First-principles data

With DFT-HSE06, we obtain for Cd replacing Zn (CdZn) (site 1 of 2) in ZnTe [Pmmn, #59] (on 1 of 12 sublattice sites) a theoretical widest gap near the Fermi level of 2.134 eV and a theoretical gap between filled and empty levels of 2.134 eV. Experiment gives undoped ZnTe (F-43m) a band gap of 2.26 eV.
Calculations on B replacing Si (BSi) (site 3 of 3) in ordered Si0.5Ge0.1Sn0.4 [I-4m2, #119] (on 1 of 15 sublattice sites) with DFT-HSE06 yield a theoretical widest gap near the Fermi level of 0.758 eV and a theoretical gap between filled and empty levels of 0.000 eV.
Calculations on a neutral Sc vacancy in ScHfTaO6 [P42nm] (36-atom cell) with DFT-HSE06 yield a theoretical widest gap near the Fermi level of 2.687 eV, a theoretical gap between filled and empty levels of 0.000 eV, a net spin moment of the cell of 3 μB and a largest spin moment on one atom of 0.520 μB.
With SCAN0, we obtain for BaBi2F12 [P-1, #2] (remark: doubtful) a theoretical widest gap near the Fermi level of 5.931 eV.
With GW (G0W0 from r²SCAN), we obtain for Bi replacing Sn (BiSn) in Cs2Au2SnS4 [C2/c, #15] (on 1 of 4 sublattice sites) a theoretical widest gap near the Fermi level of 1.425 eV and a theoretical gap between filled and empty levels of 1.191 eV.
With DD-RSH-CAM, we obtain for Re replacing Mn (ReMn) in K2MnH6 [Fm-3m, #225] (on 1 of 4 sublattice sites) (remark: doubtful) a theoretical widest gap near the Fermi level of 3.097 eV.
With DFT-r2SCAN, we obtain for Sc substituting for Zr in ZrTiNi2Ge2 [R3m] (1 in 4) a theoretical widest gap near the Fermi level of 0.733 eV and a theoretical gap between filled and empty levels of 0.000 eV.
With DFT (LDA), we obtain for YTaN2O [Pmc2_1, #26] a theoretical widest gap near the Fermi level of 2.343 eV and a theoretical gap between filled and empty levels of 2.343 eV. When YTaN2O (alloy, Pnma) is measured, the band gap is 2.1 eV (diffuse reflectance).
With HSE12s, we obtain for Ge replacing P (GeP) in AgZrPO5 [C2/c, #15] (on 1 of 4 sublattice sites) a theoretical widest gap near the Fermi level of 2.932 eV, a theoretical gap between filled and empty levels of 1.797 eV, a net spin moment of the cell of 1 μB and a largest spin moment on one atom of 0.445 μB.
Calculations on a neutral O interstitial (O_i) in ordered In0.4Ga0.4Al0.2N [Cm, #8] (30-atom supercell) with vdW-DF-cx yield a theoretical widest gap near the Fermi level of 0.948 eV and a theoretical gap between filled and empty levels of 0.948 eV.
With DD-RSH-CAM, we obtain for InGaZnO4 [R3m, #160] a theoretical widest gap near the Fermi level of 4.241 eV and a theoretical gap between filled and empty levels of 4.241 eV. In experiments on InGaZnO4 (R-3m), the band gap is 3.27 eV (powder, optical gap).
Calculations on KP2BiSe6 [P2_1, #4] with B3PW91 yield a theoretical widest gap near the Fermi level of 3.044 eV and a theoretical gap between filled and empty levels of 3.044 eV.
With r²SCANh, we obtain for In3Ga3AlSb7 [Cm, #8] a theoretical widest gap near the Fermi level of 0.389 eV and a theoretical gap between filled and empty levels of 0.389 eV.
Calculations on S replacing Te (STe) in a sheet of WTe2 (on 1 of 24 sublattice sites) with HISS+SOC yield a theoretical widest gap near the Fermi level of 1.159 eV and a theoretical gap between filled and empty levels of 1.159 eV.
With mBEEF, we obtain for Ta substituting for Sn in Ba3Sn2O7 [I4/mmm] (1 in 4) a theoretical widest gap near the Fermi level of 2.616 eV and a theoretical gap between filled and empty levels of 0.000 eV.
Calculations on Al replacing In (AlIn) in In2S3 [R-3c, #167] (on 1 of 12 sublattice sites) with DD-r²SCANH yield a theoretical widest gap near the Fermi level of 1.864 eV and a theoretical gap between filled and empty levels of 1.864 eV. In experiments on undoped In2S3 (beta, tetragonal, I41/amd), the band gap is 2.0 eV (single crystal, optical absorption).
Calculations on a neutral Cs antisite on the Sr site (CsSr) in Cs2SrMgBi2 [P-4m2, #115] (24-atom supercell) with r²SCAN+D4 yield a theoretical widest gap near the Fermi level of 0.428 eV and a theoretical gap between filled and empty levels of 0.000 eV.
Calculations on Si replacing Al (SiAl) (next to 2 As and 2 P) in Ga2AlP2As [Pmm2, #25] (on 1 of 4 sublattice sites) with DFT-HSE06 yield a theoretical widest gap near the Fermi level of 1.603 eV and a theoretical gap between filled and empty levels of 0.000 eV.
Calculations on ordered Cd0.5Hg0.25Zn0.25Te [R3m, #160] with DFT-HSE06 yield a theoretical widest gap near the Fermi level of 1.033 eV and a theoretical gap between filled and empty levels of 1.033 eV.
Calculations on a neutral vacant Cl site (VCl) (site 1 of 3) in MoOCl3 [C2, #5] (30-atom supercell) with SCAN0 (remark: doubtful: the cell may not be fully relaxed) yield a theoretical widest gap near the Fermi level of 1.227 eV, a theoretical gap between filled and empty levels of 1.227 eV and a largest spin moment on one atom of 1.512 μB.
With r²SCAN+rVV10, we obtain for Bi replacing As (BiAs) (site 6 of 7) in ordered Ga0.625Al0.375P0.125As0.875 [P1, #1] (on 1 of 14 sublattice sites) a theoretical widest gap near the Fermi level of 1.239 eV and a theoretical gap between filled and empty levels of 1.239 eV.
Calculations on GaAl6P2As5 [R3m, #160] with DFT-r2SCAN yield a theoretical widest gap near the Fermi level of 1.651 eV and a theoretical gap between filled and empty levels of 1.651 eV.
With DFT-PBEsol, we obtain for a neutral vacant Zn site (VZn) in ordered Mg0.25Cd0.5Zn0.25Se [Pm, #6] (32-atom supercell) a theoretical widest gap near the Fermi level of 1.183 eV and a theoretical gap between filled and empty levels of 0.000 eV.
Calculations on Na replacing Ag (NaAg) in tetragonal AgInS2 (doped with 25% sodium) with SCAN0 yield a theoretical widest gap near the Fermi level of 2.716 eV and a theoretical gap between filled and empty levels of 2.716 eV. When undoped AgInS2 (chalcopyrite, I-42d) is measured, the band gap is 1.9 eV (direct, at unspecified low temperature, electroreflectance).
Calculations on trirutile Ta2VO6 with DFT-HSE06 (remark: not the ground state) yield a theoretical widest gap near the Fermi level of 2.296 eV, a theoretical gap between filled and empty levels of 1.484 eV and a largest spin moment on one atom of 2.342 μB.
With HSE06+D3(BJ), we obtain for Sc replacing As (ScAs) (6-fold site) in As2Se3 [C2/m, #12] (on 1 of 12 sublattice sites) a theoretical widest gap near the Fermi level of 1.281 eV and a theoretical gap between filled and empty levels of 1.281 eV. In the lab, As2Se3 (P21/c) shows a band gap of 1.99 eV (an indirect gap, at 10 K, by electroabsorption, on a single crystal).
Calculations on Ge substituting for B in AlB3N4 [P-43m] (1 in 12) with DFT-HSE06 yield a theoretical widest gap near the Fermi level of 4.520 eV and a theoretical gap between filled and empty levels of 0.000 eV.
Calculations on Zn replacing Tl (ZnTl) in TlBr [P6_3/mmc, #194] (on 1 of 18 sublattice sites) with GW (G0W0 from r²SCAN) yield a theoretical widest gap near the Fermi level of 1.558 eV and a theoretical gap between filled and empty levels of 1.457 eV. In the lab, undoped TlBr (Pm-3m) shows a band gap of 2.68 eV.
With DFT-HSE06, we obtain for Ga replacing Si (GaSi) in ordered ZnSn0.5Si0.5N2 [Pmn2_1, #31] (on 1 of 4 sublattice sites) a theoretical widest gap near the Fermi level of 2.325 eV and a theoretical gap between filled and empty levels of 0.000 eV.
With DFT-HSE06, we obtain for TlCuSe [P4/nmm] a theoretical widest gap near the Fermi level of 0.427 eV and a theoretical gap between filled and empty levels of 0.427 eV. Experiment gives TlCuSe (P4/nmm) a band gap of 0.56 eV (polycrystal, doped, Arrhenius fit of Hall carrier density).
Calculations on Pb replacing Al (PbAl) (site 2 of 3) in ordered Ga0.625Al0.375As [R3m, #160] (on 1 of 9 sublattice sites) with DFT-HSE06 (remark: doubtful) yield a theoretical widest gap near the Fermi level of 0.709 eV and a net spin moment of the cell of 1 μB.
With GW (G0W0 from r²SCAN), we obtain for a neutral H vacancy (6-fold site) in Cs2MgH4 [I4/mmm] (63-atom cell) a theoretical widest gap near the Fermi level of 2.609 eV and a theoretical gap between filled and empty levels of 1.869 eV.